r2SCAN predicts that Ti(SO3)(SO4) (P3) has a volume of 13.8 Å³ per atom. r2SCAN gives ordered Na1.2Li2.8SiO4 (P1) an energy of formation of -2.45 eV per atom. Our DFT code (r2SCAN) predicts that beryllium-doped GaAs with a dopant concentration of 10^17 cm⁻³, grown at 750 °C and anion share 0 (remark: an upper limit) has a log10 of the compensating charge per cm³ of 12. r2SCAN+U predicts that Mn2SbO6 (Cm) has a net moment of 0.78 μB per atom. VASP (PBEsol) gives the Σ5(310) symmetric tilt grain boundary of Cu doped with Zr a work of separation of 3.91 J/m², an embrittling potency of -1.46 eV per solute, a segregation energy of the least bound solute of -1.75 eV and a boundary expansion of 1.14 Å. HSE06+D3 gives zirconium nitride bromide (R-3m) a net moment of 0.00 μB per atom. HSE06 gives lanthanum tungsten nitride (Ima2) a calculated band gap of 1.41 eV. Experimentally, LaWN3 (R3c) has a band gap of 1.2 eV (powder). r2SCAN gives Pr4Zn2P2O5 (Cmce) (remark: 4f moments left out) a net moment of 0.00 μB per atom.